DFT results

Within SCAN, Ta4CN3 (Pm-3m) is found to have a calculated band gap of 0.0 eV.
H3 K1 Nb1 (Pm3̄m, no. 221) was studied in PBE, where its volume equals 13 Å³/atom.
As1 Bi1 Fe1 Rh1 (P3m1, no. 156) was studied in PET-OMat-S (machine-learned potential) (remark: not the ground state), where its bulk modulus equals 71 GPa.
Within Stillinger-Weber (force field), Cd1 Hg1 S1 Te1 (P3m1, no. 156) (+2% biaxial strain in the (0001) plane, other dimensions held) (remark: without LO-TO splitting) is found to have a highest zone-center phonon frequency of 313 cm-1.
CdZnSe2 (P3m1) was studied in HSE06, where its calculated band gap equals 1.5 eV. Experiment gives CdZnSe2 (alloy, F-43m) a band gap of 2.1 eV (experimental value quoted from Adachi's 2009 compilation).
Within PBE, CoNi2Cu3 (Pmmm) (-3% uniaxial strain along [010]) is found to have a net magnetic moment of 0.4 μB/atom.
Within LAK, FePtNi2 (P2/m) is found to have a density of states within about 0.2 eV of the Fermi level of 0.600 states/eV per atom, a mean Fermi velocity of 4.030 10⁵ m/s, a spin polarisation near the Fermi level of -57.65 % and a largest spin moment on one atom of 3.221 μB.
Ir1 Mo3 O8 (R3̄, no. 148) (-2.4% biaxial strain in the (0001) plane) was studied in r²SCAN, where its net magnetic moment equals 0.4 μB/atom.
Within PBE, La1 Na1 O6 Zr2 (I4̄2m, no. 121) (+1% biaxial strain in the (001) plane) is found to have an energy relative to the unstrained cell of 2.123 meV/atom and a mean in-plane stress, positive in tension of 2.627 GPa.
Within optB88-vdW, sodium bromide (NaBr) (Fm3̄m, no. 225) (on the lattice of AgBr) is found to have an elastic constant C44 of 10.36 GPa, a Poisson's ratio (Hill average) of 0.285, a longitudinal speed of sound in a polycrystal of 3.888 km/s, a transverse speed of sound in a polycrystal of 2.133 km/s and an elastic Debye temperature of 242.9 K. Experiment gives unstrained NaBr (Fm-3m) a transverse speed of sound of 1.885 km/s (298 K) and a Debye temperature of 224 K (calorimetric, from low-temperature T^3 dependence). Experiment gives unstrained NaBr (cubic, Fm-3m) a Poisson's ratio of 0.26 (293 K, polycrystal average from single-crystal data). Experiment gives unstrained NaBr (rock salt, Fm-3m) a longitudinal speed of sound of 3.33 km/s (300 K, Hill average of single-crystal elastic constants, ultrasonic pulse). Experiment gives unstrained NaBr (rock-salt, Fm-3m) a C44 of 9.7 GPa (single crystal, 293 K).
Within PBEsol, Mo1 S6 W1 (P4/mmm, no. 123) (at 4 GPa) is found to have a lattice constant a of 4.576 Å, a lattice constant c of 9.158 Å, a density of 4.088 g/cm³, a mean distance to the nearest neighbour of 2.287 Å and a mean distance from the S site to its 2 nearest neighbours of 2.289 Å.
Hf1 Sn1 Te4 (Imma, no. 74) was studied in LDA (remark: doubtful: it includes the strain energy of another functional's geometry), where its formation energy equals -0.4 eV/atom.
Within revTPSS, Bi1 Ga1 Ge2 Te5 (P3m1, no. 156) is found to have a density of states within about 0.2 eV of the Fermi level of 0.375 states/eV per atom.
Au2AlGaSSe3 (P3m1) was studied in PET-OMat-S (machine-learned potential) (remark: doubtful: it includes the strain energy of another functional's geometry), where its formation energy equals -0.2 eV/atom.
C1 S2 Ti2 (I4/mmm, no. 139) was studied in PBE+D3(BJ), where its lattice constant a equals 4.048 Å, its lattice constant c equals 10.13 Å, its density equals 3.440 g/cm³, its mean distance to the nearest neighbour equals 2.227 Å, its shortest distance from C to its first shell of neighbours equals 2.024 Å and its longest distance from C to its first shell of neighbours equals 2.024 Å.
Within LDA, S3 Se1 Zn4 (Pm, no. 6) (-0.75% uniaxial strain along [001]) is found to have a calculated smallest direct gap of 1.614 eV.
Within PBEsol, HZO (HfZrO₄) (Pmmn, no. 59) is found to have a static dielectric constant of 60. Measurements on Hf0.5Zr0.5O2 (orthorhombic Pca2_1 (ferroelectric), Pca21) find a static permittivity of 32 (film, 10 nm, 300 K, capacitance-electric field measurement).
3C-silicon carbide (F4̄3m, no. 216) (+1% biaxial strain in the (111) plane) was studied in PBEsol (remark: without LO-TO splitting), where its highest zone-center phonon frequency equals 780 cm-1. As measured, unstrained SiC (3C (zinc blende), F-43m) has a highest zone-centre phonon of 797.5 cm⁻¹ (292 K, FTIR reflectance).
Pt1 Se2 Te2 Ti1 (P3m1, no. 156) (+1.5% biaxial strain in the (0001) plane) was studied in PBE+D3(BJ), where its energy relative to the unstrained cell equals 4.099 meV/atom and its mean in-plane stress, positive in tension equals 1.853 GPa.
An isolated sheet of Nb1 S4 V1 (+2% uniaxial strain along a shortest lattice vector) was studied in PBE, where its calculated band gap equals 0.0 eV.
Within PBE, Be1 Se1 Te1 Zn1 (P3m1, no. 156) (+1.5% biaxial strain in the (0001) plane) (remark: doubtful) is found to have a static dielectric constant of 10.
C3 Ge1 Si4 (P4̄3m, no. 215) (-2% biaxial strain in the (110) plane) was studied in SevenNet-0 (machine-learned potential), where its energy relative to the unstrained cell equals 7.531 meV/atom and its mean in-plane stress, positive in tension equals -4.779 GPa.
Within PBEsol, Nb1 Si2 Zr1 (Pmm2, no. 25) (on the lattice of TiNbSi2) is found to have a density of states within about 0.2 eV of the Fermi level of 0.515 states/eV per atom and a mean Fermi velocity of 5.457 10⁵ m/s.
Ag1 Au1 (P6̄m2, no. 187) was studied in vdW-DF, where its volume equals 19 Å³/atom.
Sc4AlBN6 (P3m1) was studied in r²SCAN, where its density equals 3.350 g/cm³, its mean distance to the nearest neighbour equals 1.905 Å, its lattice constant a equals 3.360 Å, its lattice constant c equals 15.30 Å and its mean distance from the Sc site to its 4 nearest neighbours equals 2.063 Å.
Cd1 Mn3 O16 Rh8 (P4̄m2, no. 115) was studied in r²SCAN, where its net magnetic moment equals 0.2 μB/atom.
Within MS2, cubic RbPbI3 (Pm-3m) is found to have a lowest optical phonon at the zone centre (negative if imaginary) of -28.89 cm⁻¹.
Within LDA, CuInF4 (R-3m) (remark: doubtful: it includes the strain energy of another functional's geometry) is found to have a formation energy of -2.0 eV/atom.
Co1 O1 Pd1 S1 (R3m, no. 160) was studied in PET-OMat-S (machine-learned potential), where its volume equals 13 Å³/atom.
Within r²SCAN, strontium selenide (SrSe) (Fm3̄m, no. 225) (+2.4% shear strain between [001] and [110]) is found to have a hole mass (harmonic mean over directions) of 0.471 m_e, an energy relative to the unstrained cell of 1.351 meV/atom and a shear stress of 0.555 GPa.
Ga1 Ni2 Tm6 (Immm, no. 71) was studied in PBE, where its volume equals 23 Å³/atom.
Within GFN1-xTB (tight binding), Al1 As4 Ga3 (Pm, no. 6) (-2% biaxial strain in the (001) plane) is found to have a volume of 23 Å³/atom.